WAl4 (Cm) by PBEsol → V/N 15.8 Å³/atom
Heusler Pd2TiSn (Fm-3m) by PBE → V/N 16.9 Å³/atom
Zr5Ge3 (P63/mcm, hexagonal) by LDA → V/N 18.9 Å³/atom
klockmannite CuSe (P63/mmc) by B3LYP → V/N 21.5 Å³/atom [experiment: volume 19.31 Å³/atom (diffraction)]
olivine ZnTm2S4 by RPBE → V/N 24.2 Å³/atom [experiment: volume 23.21 Å³/atom (diffraction)]
β-AlCo by r2SCAN0 → V/N 12.3 Å³/atom
α-Li3N by optB88-vdW → V/N 10.9 Å³/atom [experiment: volume 11.36 Å³/atom (diffraction)]
ZnEuGeS4 (Fddd, orthorhombic) by revPBE+D3 → V/N 21.5 Å³/atom [experiment: volume 23.04 Å³/atom (296 K, diffraction)]
TaGa3Sr3Si2O14 (P321, trigonal) by r2SCAN → V/N 13.2 Å³/atom [experiment: volume 13.15 Å³/atom (diffraction)]
NdB6 (Pm-3m) by LAK → V/N 10.2 Å³/atom [experiment: volume 10.05 Å³/atom (diffraction)]
chalcopyrite AlAgS2 by PBE → V/N 21.7 Å³/atom [experiment: volume 20.80 Å³/atom (diffraction)]
beta-RuP4 by PBEsol → V/N 15.3 Å³/atom [experiment: volume 15.44 Å³/atom (diffraction)]